layered double perovskite BaLaCo2O6: calculated and measured properties

### Lattice constant c
| source | value | notes |
|---|---|---|
| PBE | 7.655 Å | calculated |
| expt. | 7.716 Å | X-ray powder diffraction |

### Lattice constant a
| source | value | notes |
|---|---|---|
| PBE | 3.917 Å | calculated |
| expt. | 3.9 Å | X-ray powder diffraction |

### Net moment
| source | value | notes |
|---|---|---|
| r2SCAN | 0.472 μB/atom | calculated |
| r²SCAN+U | 0 μB/atom | calculated |
| expt. | 0.3 μB | saturation moment per atom, 5 K, SQUID magnetometry |